compound  symmetry  system  method  remark  result  measured
orthorhombic BaAu2Bi4  Cmmm  -  r2SCAN+D3(BJ)  -  cell volume per atom 30 Å3/atom  -
Ni3In  P63/mmc  at 4 GPa  HSE06  -  computed band gap 0.0 eV  Ni3In (P63/mmc) at ambient pressure: band gap = 0 eV (a metal, no gap)
hexagonal Co7Ir  P-6m2  -  MACE-MPA-0 (machine-learned potential)  -  polycrystalline shear modulus in the Voigt-Reuss-Hill approximation 103.8 GPa; Hill-averaged Young's modulus 268.1 GPa; single-crystal elastic constant C11 371.0 GPa; single-crystal elastic constant C12 156.0 GPa; single-crystal elastic constant C13 116.4 GPa; single-crystal elastic constant C33 403.9 GPa  -
cubic TiCrIrZn  F-43m  spins tetrahedral  AM05  -  electronic density of states near the Fermi level (within about 0.4 eV) 0.650 states/eV per atom; largest single-site spin moment (m_max) 2.445 Bohr magnetons; E − E(FM start) 204.1 meV per Cr atom  -
CoAu2Al2  I4/mmm  -  EAM (force field)  -  lowest zone-centre optic mode frequency (negative when imaginary) 59.44 cm^-1  -
tetragonal Mg4Sb2N  I4/mmm  -  LAK  -  electronic density of states near the Fermi level (within about 0.2 eV) 0.383 states/eV per atom  -
Ta2O5  Cmmm  started as Cmmm  GGA-PBEsol  -  a-axis length 3.845 Å; b 13.02 Å; lattice constant c 3.865 Å; crystal density 7.585 g/cm³; mean distance to the closest neighbouring atom 1.936 Å; shortest Ta nearest-neighbor distance 1.903 Å  Ta2O5 (phase not stated): density = 8.2 g/cm³ (printed as specific gravity)
Cu2GaAlS4  C2  -  PBEsol+D3(BJ)+U  doubtful: it includes the strain energy of another functional's geometry  configurational energy (I-42m ordering taken as zero) -9.976 meV atom⁻¹  -
AsCl5  P21/c  -  r2SCAN+D3(BJ)  -  reciprocal of the direction-averaged inverse hole effective mass 3.545 m_0  -
CoInRu4  Pm  -  PBEsol+DMFT  -  largest screened d-shell local moment in the paramagnetic phase 0.426 Bohr magnetons; highest instantaneous on-site magnetic moment of the d electrons 1.595 Bohr magnetons; m*/m_band 1.395  -
tetragonal CS2  P42/mnm  -  r2SCAN+rVV10  doubtful  me* 1.14 m_0  -
tetragonal Zr3Pd4As4  I-42m  -  GGA-PBEsol  -  reciprocal of the direction-averaged inverse hole effective mass 0.364 m_0  -
Ba2NiO3F  P4/nmm  -  GGA-PBEsol  -  net magnetic moment μ 0.1 μB/atom  -
tetragonal HfPd8  I4/mmm  +2% uniaxial strain along [001]  HSE06  -  computed band gap 0.0 eV  -
trigonal Ti3Ru2Cu  P-3m1  -  MACE-MPA-0 (machine-learned potential)  -  cell volume per atom 15 Å3/atom  -
1T-VSe2  P-3m1  -  HSEsol  -  largest single-site spin moment (m_max) 1.400 Bohr magnetons  -